[HSE06] CaPdGa6 (P4/mmm): cell volume per atom = 19 Å^3/atom
[PET-OMAD-S+D3(BJ) (machine-learned potential)] GePTe3 (R-3), -1.5% biaxial strain in the (0001) plane: ΔE vs. the undeformed cell = 3.082 meV/atom, avg. in-plane stress (+ = tension) = -1.287 GPa
[r²SCAN+D3(BJ)-ATM] CaAl2Si2O8 (P-3): E_f = -3.3 eV/atom; vs experiment: CaAl2Si2O8 (anorthite, P-1): formation enthalpy = -4215.6 kJ/mol (298 K)
[PBEsol] SnMoTi₂ (Ama2): θD^el = 292.9 K
[PBEsol] MgPbSrO₂ICl (Cm): static dielectric constant κ = 12
[PBEsol+DMFT] CdMn₃Te₄ (P4̄3m) (remark: not the ground state): long-time d-shell moment in the paramagnet (maximum over sites) = 4.827 μ_B, maximum equal-time d-shell moment = 4.845 μ_B
[PBEsol] HfAg₂LiNaS₄ (P4̄2m), -1% biaxial strain in the (001) plane (remark: without LO-TO splitting): top zone-centre optical mode = 423 cm^-1
[PBEsol] TiCuCoAl (F-43m), on the lattice of TiIrCoAl: wavenumber of the lowest-lying optical phonon at the Brillouin zone centre (negative if imaginary) = 102.4 cm^-1
[r²SCAN] InCu₂Sr₂ (Immm): E_f = -0.2 eV/atom
[HISS+SOC] orthorhombic tantalum(V) nitride, +0.75% biaxial strain in the (010) plane: theoretical electronic band gap = 2.8 eV
[PBEsol] BiMoN3 (Cmcm), on the lattice of YMoN3: wavenumber of the lowest-lying optical phonon at the Brillouin zone centre (negative if imaginary) = -86.35 cm^-1
[PBEsol+DMFT] InCoO₄ (P2₁/c), on the lattice of IrInO4: long-time d-shell moment in the paramagnet (maximum over sites) = 2.015 μ_B, maximum equal-time d-shell moment = 2.393 μ_B
[PBEsol] CsCl₂ (I4/mmm), -1% uniaxial strain along [100] (remark: without LO-TO splitting): top zone-centre optical mode = 345 cm^-1
[r²SCAN] InGa5As6 (P3m1): cell volume per atom = 24 Å^3/atom
[r²SCAN+D3(BJ)] hexagonal germania: cell volume per atom = 13 Å^3/atom; vs experiment: volume = 13.54 Å³/atom (298 K, diffraction)
[r²SCAN] AlIn₂P₃ (P3̄m1), -3% biaxial strain in the (0001) plane, other dimensions held: density of states within about 0.2 eV of the Fermi energy = 0.412 states/eV per atom, isotropically averaged Drude plasma energy = 5.254 eV, bare in-plane plasma frequency ωp,ab = 5.251 eV, ħω_p,c = 5.258 eV, direction-averaged resistivity scaling figure of merit (ρ0λ) = 13.30 10⁻¹⁶ Ω m², product of resistivity and electron mean free path in the ab plane = 12.98 10⁻¹⁶ Ω m²
[r²SCAN] HfSnSiGeO₇ (P1): cell volume per atom = 13 Å^3/atom
[LDA] 1T-titanium disulfide, +1.2% shear strain between [1-100] and [11-20] (remark: without LO-TO splitting): top zone-centre optical mode = 385 cm^-1
[PBEsol] ordered Ga₀.₂₅Al₀.₇₅N (R3m), at 4 GPa (remark: without LO-TO splitting): top zone-centre optical mode = 834 cm^-1
[r²SCAN] ZnBaTe₂O₇ (Ama2), -3% biaxial strain in the (001) plane: cell volume per atom = 14 Å^3/atom; vs experiment: unstrained ZnBaTe2O7 (Ama2): volume = 14.12 Å³/atom (296 K, diffraction)
[r²SCAN+SOC] TiV5C3 (R3): theoretical electronic band gap = 0.0 eV
[r²SCAN] CuBa₂O₃ (Immm), +1% uniaxial strain along [001], other dimensions held (remark: without LO-TO splitting): top zone-centre optical mode = 448 cm^-1
[WC] ZnAu₂ (I4/mmm): density of states within about 0.2 eV of the Fermi energy = 0.256 states/eV per atom, mean Fermi velocity ⟨vF⟩ = 11.76 10⁵ m/s
[PBEsol] CoRuZrSc (P4mm), +2.4% biaxial strain in the (100) plane (remark: without LO-TO splitting): top zone-centre optical mode = 286 cm^-1